Computed values

## IrCo2 (space group P3m1), +0.5% uniaxial strain along [1-100]
PBE results
atomic volume: 12 Å³ per atom

## FeNiCdZn (space group Pmm2), -1.2% biaxial strain in the (001) plane
PBE results
atomic volume: 14 Å³ per atom

## ordered Mg0.5Cd0.5Te (space group R3m)
BLYP results
E_form: -0.8 eV/atom

## Cs5Ag3 (space group P3m1)
PBEsol results
density of electronic states g(E) within roughly 0.2 eV on either side of the Fermi level: 0.696 states/eV per atom

## LiAgF4 (space group P2_1/c)
PBE+D3 results
remark: doubtful
CBM effective mass: 3.25 m_0

## 1T-palladium ditelluride
LDA results
density of electronic states g(E) within roughly 0.2 eV on either side of the Fermi level: 0.510 states/eV per atom

## ordered Sc0.5In0.5N (space group P3m1)
PBEsol results
a: 3.536 Å
c: 5.461 Å
crystal density: 5.274 g cm⁻³
mean nearest-neighbour (NN) spacing: 2.111 Å
shortest N nearest-neighbour distance: 2.094 Å
longest center-to-vertex distance in the N coordination polyhedron: 2.178 Å

## copper scandium oxide (CuScO2) (space group P4/mmm), at 12 GPa
PET-MAD-S 1.6 (machine-learned potential) results
atomic volume: 10 Å³ per atom
experiment: CuScO2 (P63/mmc) at ambient pressure: volume = 12.79 Å³/atom (300 K, diffraction)

## InGaAl2O6 (space group R3), +0.8% biaxial strain in the (0001) plane
PBE results
total energy per atom referenced to zero strain: 1.602 meV/atom
direction-averaged in-plane stress σip (positive for tension): 3.455 GPa

## ordered Hf0.5Ti0.5O2 (space group Pnc2), +2.4% biaxial strain in the (001) plane
PBE results
longest center-to-vertex distance in the O coordination polyhedron: 2.246 Å
relative change in the (001) interplanar spacing: -2.375 %

## Co2RuSi (space group Fm-3m)
PBE results
atomic volume: 12 Å³ per atom

## ordered K0.5Na0.5NbO3 (space group R3m)
PBEsol results
remark: doubtful: it includes the strain energy of another functional's geometry
E_form: -2.6 eV/atom

## Li2HfCoP2 (space group P-4m2)
AM05 results
magnetic moment per atom: 0.1 μB per atom

## SrZrFe4 (space group F-43m), no spin
RPBE results
density of electronic states g(E) within roughly 0.2 eV on either side of the Fermi level: 2.286 states/eV per atom

## Pb2ZrNbO6 (space group R3m)
SevenNet-0 (machine-learned potential) results
remark: without LO-TO splitting
ω_max(Γ): 671 1/cm

## Ti2GeO6 (space group C222)
PBEsol results
crystal density: 2.607 g cm⁻³
mean nearest-neighbour (NN) spacing: 1.768 Å
a: 5.648 Å
lattice constant b: 9.675 Å
c: 6.162 Å
average nearest-neighbor distance at the 4-coordinate Ti site: 1.800 Å